Calculated properties

* Pt2PdSn (space group Pmmm), on the lattice of Pt2PdAl: r2SCAN electrical resistivity at 300 K 20.2 micro-ohm cm
* Pd2Au (space group Immm): r2SCAN electrical resistivity at 300 K 8.1 micro-ohm cm
* ZrVNb2N4 (space group Pmm2), on the lattice of ZrTaNb2N4: PBEsol electrical resistivity at 300 K 55.2 micro-ohm cm
* TaAlW6 (space group P4/mmm): PBEsol electrical resistivity at 300 K 24.0 micro-ohm cm
* Ti4AuIn3 (space group P4/mmm): PBEsol electrical resistivity at 300 K 27.1 micro-ohm cm
* ScAgAlSn (space group Pmmm): PBEsol electrical resistivity at 300 K 11.2 micro-ohm cm
* MgPd4Zn2Ga (space group P4/mmm): PBEsol electrical resistivity at 300 K 5.3 micro-ohm cm
* Y2CuIn (space group P4/mmm): PBEsol electrical resistivity at 300 K 47.7 micro-ohm cm
* Ti2TaCd (space group Fm-3m): PBEsol electrical resistivity at 300 K 43.9 micro-ohm cm
* MoN (space group P6_3/mmc), +1.5% uniaxial strain along [0001], other dimensions held: r2SCAN electrical resistivity at 300 K 20.0 micro-ohm cm
* ScPt2Cd (space group I-4m2), on the lattice of ScPt2In: PBEsol electrical resistivity at 300 K 10.9 micro-ohm cm
* YRhCuSi2 (space group I-4m2): PBEsol electrical resistivity at 300 K 23.1 micro-ohm cm
* YNi2Ge2 (space group I4/mmm): r2SCAN electrical resistivity at 300 K 22.7 micro-ohm cm
* Sc2Ni2Zn (space group Immm): r2SCAN electrical resistivity at 300 K 20.6 micro-ohm cm
* Sc3AlO (space group Pm-3m): r2SCAN electrical resistivity at 300 K 31.7 micro-ohm cm
* Heusler ScPd2Sn, +3% uniaxial strain along [001]: PBEsol electrical resistivity at 300 K 53.9 micro-ohm cm; vs expt.: unstrained ScPd2Sn (Fm-3m): resistivity 86.38 μΩ cm (polycrystal, 300 K, ac van der Pauw four-probe)